Simulation summary

At the SevenNet-0 (machine-learned potential) level, FePdSn3Pb in C2 shows a Voigt–Reuss–Hill shear modulus of 13.49 GPa, an aggregate Young's modulus Y (VRH) of 37.97 GPa, a frequency of the highest optical mode at Γ in the computed cell of 152.0 cm-1 and a FePdPb₄–FePdSn₄ mixing energy (I422 endmembers as reference) of 8.519 meV/atom.
At the PET-OMat-S (machine-learned potential) level, Cd₄Mg₃ZnSe₃Te₅ in Pm shows a Voigt–Reuss–Hill shear modulus of 14.33 GPa, an aggregate Young's modulus Y (VRH) of 38.23 GPa, a frequency of the highest optical mode at Γ in the computed cell of 275.5 cm-1, a Cd₄Zn₄Se₃Te₅–Cd₄Mg₄Se₃Te₅ mixing energy (Pm endmembers as reference) of 6.900 meV/atom, a VRH Poisson's ratio of 0.334 and a longitudinal wave speed cL in a polycrystal of 3.481 km s⁻¹.
According to LDA, ordered In₀.₇₅Ga₀.₂₅Sb in P4̄3m (remark: doubtful) has a Voigt–Reuss–Hill shear modulus of 15.89 GPa, an aggregate Young's modulus Y (VRH) of 42.99 GPa, a frequency of the highest optical mode at Γ in the computed cell of 192.5 cm-1, a VRH Poisson's ratio of 0.353, a Vickers hardness (empirical model) of 2.400 GPa and a longitudinal wave speed cL in a polycrystal of 3.466 km s⁻¹.
According to PET-MAD-S 1.6 (machine-learned potential), ordered Sc₀.₅In₀.₅N in P4/mmm has a Voigt–Reuss–Hill shear modulus of 125.2 GPa, an aggregate Young's modulus Y (VRH) of 309.6 GPa, an InN–ScN mixing energy (Fm3̄m endmembers as reference) of 50.46 meV/atom, a VRH Poisson's ratio of 0.236, a longitudinal wave speed cL in a polycrystal of 7.463 km s⁻¹ and a transverse acoustic velocity vT in polycrystalline form of 4.387 km s⁻¹.
At the MACE-MPA-0 (machine-learned potential) level, FeTeS in P2₁/c shows a Voigt–Reuss–Hill shear modulus of 57.64 GPa, an aggregate Young's modulus Y (VRH) of 143.2 GPa, a VRH Poisson's ratio of 0.242, a longitudinal wave speed cL in a polycrystal of 4.843 km s⁻¹, a transverse acoustic velocity vT in polycrystalline form of 2.824 km s⁻¹ and a Debye temperature ΘD from the average sound velocity of 366.3 K.
At the MACE-MPA-0 (machine-learned potential) level, YRe₂GeC in Cmcm shows a Voigt–Reuss–Hill shear modulus of 45.50 GPa, an aggregate Young's modulus Y (VRH) of 124.8 GPa, a frequency of the highest optical mode at Γ in the computed cell of 837.2 cm-1, a VRH Poisson's ratio of 0.372, a longitudinal wave speed cL in a polycrystal of 4.465 km s⁻¹ and a transverse acoustic velocity vT in polycrystalline form of 2.017 km s⁻¹.
At the GGA-PBEsol level, Ga₃Al₃N₄P₂ in Cm (remark: doubtful) shows a Voigt–Reuss–Hill shear modulus of 75.59 GPa, an aggregate Young's modulus Y (VRH) of 191.7 GPa, a VRH Poisson's ratio of 0.268 and a Vickers hardness (empirical model) of 11.41 GPa.
According to SevenNet-0 (machine-learned potential), Pb₃S₂Se in P3̄m1 has a Voigt–Reuss–Hill shear modulus of 21.62 GPa, an aggregate Young's modulus Y (VRH) of 56.21 GPa, an elastic constant C11 of 74.57 GPa, an elastic constant C12 of 28.07 GPa, an elastic constant C13 of 38.19 GPa and an elastic constant C33 of 63.39 GPa.
When AlAs (F-43m) is measured, the shear modulus is 44 GPa and the Young's modulus is 116 GPa. At the PET-MAD-S 1.6 (machine-learned potential) level, WZ AlAs shows a Voigt–Reuss–Hill shear modulus of 39.75 GPa, an aggregate Young's modulus Y (VRH) of 100.1 GPa, an elastic constant C11 of 128.8 GPa, an elastic constant C12 of 46.61 GPa, an elastic constant C13 of 31.11 GPa and an elastic constant C33 of 147.6 GPa.
According to GGA-PBEsol, ordered Sn₀.₅Si₀.₅O₂ in C222₁ has a Voigt–Reuss–Hill shear modulus of 15.81 GPa and an aggregate Young's modulus Y (VRH) of 30.52 GPa.
At the PET-MAD-S 1.6 (machine-learned potential) level, Ba₂HfZrO₆ in P4/mmm shows a Voigt–Reuss–Hill shear modulus of 102.9 GPa, an aggregate Young's modulus Y (VRH) of 253.4 GPa, an elastic constant C11 of 289.2 GPa, an elastic constant C12 of 108.4 GPa, an elastic constant C13 of 74.04 GPa and an elastic constant C33 of 323.7 GPa.
At the PET-OMat-S (machine-learned potential) level, ordered CoGe₀.₄Si₀.₆ in C2/m shows a Voigt–Reuss–Hill shear modulus of 24.38 GPa and an aggregate Young's modulus Y (VRH) of 69.55 GPa.
According to MACE-MPA-0 (machine-learned potential), ordered AlAs₀.₂₅P₀.₇₅ in P4̄3m has a Voigt–Reuss–Hill shear modulus of 43.10 GPa, an aggregate Young's modulus Y (VRH) of 112.3 GPa, a frequency of the highest optical mode at Γ in the computed cell of 402.1 cm-1, an AlP–AlAs mixing energy (F4̄3m endmembers as reference) of 4.236 meV/atom, a VRH Poisson's ratio of 0.302 and a Vickers hardness (empirical model) of 6.509 GPa.
At the PET-MAD-S 1.6+D3(BJ) (machine-learned potential) level, ordered InSe₀.₅S₀.₅ in R3m shows a Voigt–Reuss–Hill shear modulus of 16.34 GPa, an aggregate Young's modulus Y (VRH) of 41.72 GPa, an elastic constant C11 of 75.67 GPa, an elastic constant C12 of 26.95 GPa, an elastic constant C13 of 13.51 GPa and an elastic constant C33 of 40.05 GPa.
At the PET-OMat-S (machine-learned potential) level, GdCoNi₄ in Cmmm shows a Voigt–Reuss–Hill shear modulus of 66.15 GPa, an aggregate Young's modulus Y (VRH) of 171.4 GPa, a frequency of the highest optical mode at Γ in the computed cell of 300.0 cm-1, a GdCo₅–GdNi₅ mixing energy (P6/mmm endmembers as reference) of 11.95 meV/atom, a VRH Poisson's ratio of 0.295 and a longitudinal wave speed cL in a polycrystal of 5.002 km s⁻¹.
When MgGeO3 (ilmenite structure, R-3) is measured, the longitudinal speed of sound is 7.97 km/s (polycrystal) and the transverse speed of sound is 4.21 km/s (polycrystal). At the MACE-MPA-0 (machine-learned potential) level, MgGeO₃ in C2/m shows a Voigt–Reuss–Hill shear modulus of 39.87 GPa, an aggregate Young's modulus Y (VRH) of 106.7 GPa, a VRH Poisson's ratio of 0.338, a longitudinal wave speed cL in a polycrystal of 6.117 km s⁻¹, a transverse acoustic velocity vT in polycrystalline form of 3.025 km s⁻¹ and a Debye temperature ΘD from the average sound velocity of 453.9 K.
At the PET-MAD-S 1.6 (machine-learned potential) level, ordered InAs₀.₂₅P₀.₇₅ in P4̄3m shows a Voigt–Reuss–Hill shear modulus of 28.20 GPa, an aggregate Young's modulus Y (VRH) of 73.51 GPa, an elastic constant C11 of 85.86 GPa, an elastic constant C12 of 50.52 GPa, an elastic constant C44 of 38.58 GPa and a VRH Poisson's ratio of 0.303.
At the PET-OMat-S (machine-learned potential) level, Fe₂CoNiB₂ in Cm shows a Voigt–Reuss–Hill shear modulus of 107.4 GPa, an aggregate Young's modulus Y (VRH) of 280.1 GPa, a frequency of the highest optical mode at Γ in the computed cell of 518.0 cm-1 and a Fe₃NiB₂–Co₃NiB₂ mixing energy (Fmm2 endmembers as reference) of 2.493 meV/atom.
According to PET-OMAD-S (machine-learned potential), VNbC₂ in C2/m has a Voigt–Reuss–Hill shear modulus of 156.7 GPa, an aggregate Young's modulus Y (VRH) of 396.6 GPa, a frequency of the highest optical mode at Γ in the computed cell of 705.4 cm-1, a VRH Poisson's ratio of 0.266, a longitudinal wave speed cL in a polycrystal of 8.364 km s⁻¹ and a transverse acoustic velocity vT in polycrystalline form of 4.723 km s⁻¹.
According to SevenNet-l3i5 (machine-learned potential), LuGaB₄ in Cmmm has a Voigt–Reuss–Hill shear modulus of 83.72 GPa, an aggregate Young's modulus Y (VRH) of 217.6 GPa, a frequency of the highest optical mode at Γ in the computed cell of 1001 cm-1, a VRH Poisson's ratio of 0.300, a longitudinal wave speed cL in a polycrystal of 6.103 km s⁻¹ and a transverse acoustic velocity vT in polycrystalline form of 3.263 km s⁻¹.
According to MACE-MPA-0 (machine-learned potential), IrCo₃Si₄ in R3 has a Voigt–Reuss–Hill shear modulus of 115.4 GPa, an aggregate Young's modulus Y (VRH) of 300.2 GPa, an elastic constant C11 of 396.9 GPa, an elastic constant C12 of 165.7 GPa, an elastic constant C13 of 176.5 GPa and an elastic constant C33 of 435.8 GPa.
According to PET-OMat-S (machine-learned potential), NaLiGaH₂ in I4mm has a Voigt–Reuss–Hill shear modulus of 18.23 GPa, an aggregate Young's modulus Y (VRH) of 45.47 GPa, an elastic constant C11 of 63.92 GPa, an elastic constant C12 of 15.13 GPa, an elastic constant C13 of 17.91 GPa and an elastic constant C33 of 43.31 GPa.
According to PET-OMAD-S (machine-learned potential), Zr2Si2SeS in P4mm has a Voigt–Reuss–Hill shear modulus of 75.45 GPa, an aggregate Young's modulus Y (VRH) of 186.5 GPa, an elastic constant C11 of 218.3 GPa, an elastic constant C12 of 81.99 GPa, an elastic constant C13 of 75.10 GPa and an elastic constant C33 of 167.5 GPa.
At the GGA-PBE level, ordered InAs₀.₅P₀.₅ in P3m1 shows a Voigt–Reuss–Hill shear modulus of 26.92 GPa, an aggregate Young's modulus Y (VRH) of 69.03 GPa, an elastic constant C11 of 91.65 GPa, an elastic constant C12 of 38.44 GPa, an elastic constant C13 of 27.32 GPa and an elastic constant C33 of 106.3 GPa.
According to PET-MAD-S 1.6 (machine-learned potential), Ti3S4 in P63/m has a Voigt–Reuss–Hill shear modulus of 49.80 GPa, an aggregate Young's modulus Y (VRH) of 121.0 GPa, an elastic constant C11 of 124.1 GPa, an elastic constant C12 of 43.17 GPa, an elastic constant C13 of 40.91 GPa and an elastic constant C33 of 139.7 GPa.
According to r²SCAN, ordered Sn₀.₂₅Ge₀.₁₂₅Si₀.₆₂₅ in Amm2 has a Voigt–Reuss–Hill shear modulus of 51.64 GPa, an aggregate Young's modulus Y (VRH) of 126.3 GPa, a Ge₃Si₅–Sn₃Si₅ mixing energy (Amm2 endmembers as reference) of -16.46 meV/atom, a VRH Poisson's ratio of 0.223, a Vickers hardness (empirical model) of 7.797 GPa and a longitudinal wave speed cL in a polycrystal of 6.062 km s⁻¹.
As measured, NaCl (Fm-3m) has a shear modulus of 14.69 GPa (rock salt, 297 K, Hill average from single-crystal constants, resonance), a Young's modulus of 38 GPa (cubic, polycrystal, 293 K), a C11 of 48.7 GPa (halite, single crystal), a C12 of 11.2 GPa (at 4.2 K, on a single crystal) and a C44 of 13 GPa (single crystal). At the GGA-PBEsol level, halite (NaCl) shows a Voigt–Reuss–Hill shear modulus of 15.22 GPa, an aggregate Young's modulus Y (VRH) of 38.16 GPa, an elastic constant C11 of 54.89 GPa, an elastic constant C12 of 11.32 GPa, an elastic constant C44 of 11.93 GPa and a frequency of the highest optical mode at Γ in the computed cell of 185.9 cm-1.
When PbTe (Fm-3m) is measured, the shear modulus is 22 GPa (cubic, polycrystal, 293 K), the Young's modulus is 56.9 GPa, the C11 is 107.2 GPa (single crystal, 298 K, adiabatic), the C12 is 4.38 GPa (10 K, measured by Houston et al.), the C44 is 13.43 GPa (single crystal, 303.2 K) and the Poisson's ratio is 0.26. According to SevenNet-l3i5 (machine-learned potential), rock salt PbTe in Fm3̄m has a Voigt–Reuss–Hill shear modulus of 21.39 GPa, an aggregate Young's modulus Y (VRH) of 54.31 GPa, an elastic constant C11 of 99.42 GPa, an elastic constant C12 of 9.11 GPa, an elastic constant C44 of 12.30 GPa and a VRH Poisson's ratio of 0.269.
Measurements on FeCo (Pm-3m) find an ordered moment of 2.9 μB (for Fe). At the optB88-vdW level, B2 FeCo shows a Voigt–Reuss–Hill shear modulus of 80.17 GPa, an aggregate Young's modulus Y (VRH) of 208.9 GPa, a largest on-site spin moment of 2.794 μ_B, a VRH Poisson's ratio of 0.303, a longitudinal wave speed cL in a polycrystal of 5.852 km s⁻¹ and a transverse acoustic velocity vT in polycrystalline form of 3.112 km s⁻¹.
According to PET-OMat-S+D3(BJ) (machine-learned potential), Bi₂InSbS₆ in Cm has a Voigt–Reuss–Hill shear modulus of 16.84 GPa, an aggregate Young's modulus Y (VRH) of 42.65 GPa, a frequency of the highest optical mode at Γ in the computed cell of 320.2 cm-1 and a VRH Poisson's ratio of 0.266.
At the PET-OMAD-S (machine-learned potential) level, InAlS₃ in R32 shows a Voigt–Reuss–Hill shear modulus of 35.87 GPa, an aggregate Young's modulus Y (VRH) of 94.86 GPa, an elastic constant C11 of 146.8 GPa, an elastic constant C12 of 73.39 GPa, an elastic constant C13 of 55.71 GPa and an elastic constant C33 of 139.4 GPa.
At the GGA-PBE level, Si6C3Sn2Ge in Cm shows a Voigt–Reuss–Hill shear modulus of 69.23 GPa, an aggregate Young's modulus Y (VRH) of 168.3 GPa, a frequency of the highest optical mode at Γ in the computed cell of 703.5 cm-1, a Si₂CSn–Si₂CGe mixing energy (R3m endmembers as reference) of -3.908 meV/atom, a VRH Poisson's ratio of 0.215 and a Vickers hardness (empirical model) of 10.45 GPa.